DFT results

chalcopyrite silver gallium disulfide (I-42d, tetragonal)
functional: r2SCAN+rVV10
atomization energy per atom: 3.71 eV atom⁻¹

triclinic K1 Sb1 Se2 (P-1, triclinic)
functional: vdW-DF2
computed band gap: 0.97 eV

rocksalt tantalum(IV) carbide
functional: r2SCAN
incompressibility: 342 GPa
measured: bulk modulus 344 GPa (room-temperature experiment of Brown et al. 1966)

CsCuZrS3 (Cmcm), on the r2SCAN structure
functional: B3LYP
computed E_g^dir: 1.91 eV
measured: band gap 1.42 eV (diffuse reflectance)

sulvanite copper niobium sulfide (P-43m, cubic)
functional: revTPSS
lattice parameter a: 5.456 Å
measured: a = 5.5 Å (X-ray diffraction)

cubic ruthenia (Pa-3, cubic)
functional: PBE+D3
lattice parameter a: 4.852 Å
measured: a = 4.859 Å (time-of-flight neutron powder diffraction)

beta-strontium carbodiimide
functional: PBEsol
volume: 16.9 Å³ per atom
measured: volume 17.12 Å³/atom (293 K, diffraction)

monoclinic chromous fluoride (P21/c, monoclinic)
functional: r2SCAN+D3
remark: D3 may have made this false
lattice parameter a: 3.559 Å
lattice parameter b: 4.635 Å
lattice parameter c: 5.494 Å
∠(a, c): 121.93 °
measured: a = 3.505 Å (diffraction cell quoted from ICSD 31827, on the paper's own axes)

orthorhombic neodymium gallium oxide
functional: revPBE
lattice parameter a: 5.665 Å
lattice parameter b: 7.854 Å
lattice parameter c: 5.499 Å
measured: a = 5.495, b = 7.687, c = 5.418 Å (diffraction, on the paper's own axes)

Aurivillius-phase strontium bismuth niobium oxide (Cmc21, orthorhombic)
functional: PBE
lattice parameter a: 25.343 Å
lattice parameter b: 5.624 Å
measured: a = 25, b = 5.506, c = 5.506 Å (diffraction, on the paper's own axes)

Cu3CdTi4O12 (Im-3)
functional: HSE06+D3
optical dielectric constant: 5.95

LiCu3TiS4 (P-43m)
functional: optB86b-vdW
volume: 18.1 Å³ per atom

orthorhombic zinc germanium dinitride (Pna21, orthorhombic)
functional: HSE06+D3
computed band gap: 3.44 eV
measured: band gap 3.4 eV (direct)

K2Ca(CO3)2 (R-3m)
functional: PBE+D3, Reuss's bound, as under hydrostatic pressure
incompressibility: 44 GPa
measured: bulk modulus 48.8 GPa (single crystal, 298 K, single-crystal synchrotron XRD in helium to 6 GPa)

rock-salt CaSe (Fm-3m), on the r2SCAN+rVV10 structure
functional: r2SCAN with spin-orbit coupling
computed band gap: 2.35 eV
measured: band gap 3.85 eV

orthoferrite SmFeO3 (Pnma)
functional: HSEsol
remark: 4f levels left out
computed band gap: 3.51 eV
measured: optical gap 2.06 eV

orthorhombic Au3 Ho1 (Pmmn, orthorhombic)
functional: LAK
volume: 21.2 Å³ per atom
measured: volume 19.13 Å³/atom (diffraction)

CsGdHgSe3 (Cmcm)
functional: r2SCAN0
computed band gap: 3.29 eV
measured: band gap 2.53 eV (orthorhombic, single crystal, (001) face)

hauerite (manganese disulphide)
functional: r2SCAN+rVV10
stiffness matrix element C33: 128 GPa
stiffness matrix element C44: 38.1 GPa
stiffness matrix element C66: 38.1 GPa

FeAl2O4 (Fd-3m)
functional: B3LYP
computed E_g^dir: 3.54 eV

kesterite copper zinc tin sulphide
functional: HSE06
computed band gap: 1.43 eV

tetragonal B1 Fe14 Y2 (P42/mnm, tetragonal)
functional: r2SCAN+rVV10
volume: 13.3 Å³ per atom
measured: volume 13.54 Å³/atom (diffraction)

L12 scandium trialuminide (Pm-3m, cubic)
functional: optB88-vdW
lattice parameter a: 4.102 Å
measured: a = 4.103 Å (L12 ordered cubic, 300 K)

defect chalcopyrite CdGa2S4 (I-4)
functional: PBEsol
lattice parameter a: 5.521 Å
lattice parameter c: 10.186 Å
measured: a = 5.53 Å

C14 TaMn2
functional: BLYP
volume: 13.7 Å³ per atom
measured: volume 13.26 Å³/atom (diffraction)

rocksalt holmium(III) nitride
functional: OFR2
lattice parameter a: 4.832 Å
measured: a = 4.877 Å (NaCl type)

KTiO(AsO4) (Pna21)
functional: PBEsol
remark: of the electrons alone, at long wavelengths
refractive index: 1.95
birefringence Δn: 0.131
measured: size of the birefringence 0.0863 (at 1064 nm)

MnSiO3 (P21/c)
functional: r2SCAN0, Reuss's bound, as under hydrostatic pressure
incompressibility: 72 GPa
measured: bulk modulus 102 GPa (clinopyroxene P21/c)

BaHgSe2 (Pmc21), on the r2SCAN+rVV10 structure
functional: LC-ωPBE
computed band gap: 5.81 eV
measured: band gap 1.56 eV (optical diffuse reflectance spectroscopy)

rhombohedral elemental antimony
functional: r2SCAN+rVV10
lattice parameter a: 4.328 Å
lattice parameter c: 11.342 Å
measured: a = 4.31 Å (trigonal)

monoclinic tantalum(III) chloride (C2/m, monoclinic)
functional: vdW-DF2
m_spin(Ta): 0.00 μ_B

orthorhombic cerium tritelluride (Cmcm, orthorhombic)
functional: SCAN
lattice parameter a: 4.393 Å
lattice parameter b: 26.255 Å
lattice parameter c: 4.395 Å
measured: b = 26.02 Å (single crystal, X-ray diffraction, on the paper's own axes)